Computed values

spinel CdCr2Se4 [Fd-3m] by vdW-DF-cx => volume 22.1 Å³/atom; vs observed: volume 22.07 Å³/atom (diffraction)